Calculated properties

We ran HSEsol on orthorhombic Fe4O5 (Cmcm, #63) and found that its total magnetic moment per atom is 0.51 μ_B/atom.
We ran LAK on Ca4GdO(BO3)3 (Cm) and found that its total magnetic moment per atom is 0.39 μ_B/atom.
When trigonal manganese iodide (P-3m1, #164) is calculated with optB86b-vdW (remark: in its own antiferromagnetic order), the total magnetic moment per atom is 0.00 μ_B/atom.
We ran rev-vdW-DF2 on orthorhombic cesium tetrachlorocuprate(II) (Pnma, #62) (remark: in its own antiferromagnetic order) and found that its total magnetic moment per atom is 0.00 μ_B/atom. When Cs2CuCl4 (tetragonal layered, I4/mmm) is measured, the saturation moment per atom is 0.1557 μB (in the basal plane, 2 K, SQUID magnetization).
We ran PBE0 on trippkeite (copper(II) metaarsenite) and found that its total magnetic moment per atom is 0.14 μ_B/atom. Experiment gives CuAs2O4 (P42/mbc) a net moment of 0.15 μB/atom (at 1.85 K, by SQUID magnetometry, on randomly oriented crystals).
When HfRh3 (Pm-3m) is calculated with r2SCAN, the total magnetic moment per atom is 0.00 μ_B/atom.
We ran BEEF-vdW on L21 Ni2MnSn and found that its total magnetic moment per atom is 1.04 μ_B/atom. Measurements on it find a net moment of 1.01 μB/atom.
When nickel orthoborate kotoite is calculated with LDA (remark: in its own antiferromagnetic order), the total magnetic moment per atom is 0.00 μ_B/atom.
When tetragonal Cr5Ge3 (I4/mcm, #140) is calculated with vdW-DF-cx (remark: in its own antiferromagnetic order), the total magnetic moment per atom is 0.00 μ_B/atom.
We ran optB86b-vdW on trigonal manganese bromide (P-3m1, #164) (remark: in its own antiferromagnetic order) and found that its total magnetic moment per atom is 0.00 μ_B/atom.
When hexagonal Y5Pb3 (P63/mcm, #193) is calculated with r2SCAN, the total magnetic moment per atom is 0.05 μ_B/atom.
When cubic Cu3CdTi4O12 (Im-3, #204) is calculated with PBE (remark: in its own antiferromagnetic order), the total magnetic moment per atom is 0.00 μ_B/atom.